Task: estimate the PBE result for tetragonal BiScO2S (I4mm) (remark: without LO-TO splitting).
Answer: highest optical phonon frequency at Γ 514 cm^-1

Q: What does PBE give for tetragonal PbGeTi2O6 (I4mm) (-3% biaxial strain in the (001) plane, other dimensions held)?
A: The theoretical Eg^dir is 2.573 eV.

Q: What does HSE06@PBE give for a 2D slab of InSbSeTe2?
A: The theoretical energy gap is 1.01 eV.

Q: What does PBE give for a sheet of HfSeO (+0.5% biaxial strain in its plane) (remark: doubtful)?
A: The conduction band minimum below the vacuum level is 2.48 eV.

Q: What does TPSS give for monoclinic Au7InO4 (C2/m) (+1% biaxial strain in the (100) plane) (remark: doubtful)?
A: The harmonic mean of the directional hole effective masses is 1.267 m_e.

Task: estimate the r2SCAN result for gamma''-iron mononitride (at 6 GPa) (remark: doubtful).
Answer: average DOS within approximately ±0.2 eV of the Fermi level 0.540 states/eV per atom and mean Fermi speed 4.130 10⁵ m/s

Task: estimate the SevenNet-l3i5 (machine-learned potential) result for rhombohedral CdPbSe2 (R3m).
Answer: formation energy per atom -0.51 eV per atom

Task: estimate the optB88-vdW result for rhombohedral Ge2SSe (R-3m).
Answer: bulk modulus K 57 GPa

Task: estimate the vdW-DF result for tetragonal AlNbO4 (aluminum niobate) (P-4m2) (at 20 GPa) (remark: doubtful).
Answer: effective mass of electrons 0.76 m_e

Measurements on TlBiSe2 (R-3m) find a melting point of 993 K.
Q: What does r2SCAN give for rhombohedral TlBiSe2 (thallium bismuth selenide) (R-3m)?
A: The harmonic mean of the directional hole effective masses is 0.168 m_e and the m.p. is 1021 K.

Task: estimate the AM05 result for orthorhombic Zr2TiHfSe8 (C222).
Answer: formation energy per atom -1.14 eV per atom

Q: What does PBE give for tetragonal PbHfBa2O6 (P4/mmm) (+2% biaxial strain in the (001) plane)?
A: The cell volume per atom is 16.0 Å^3/atom.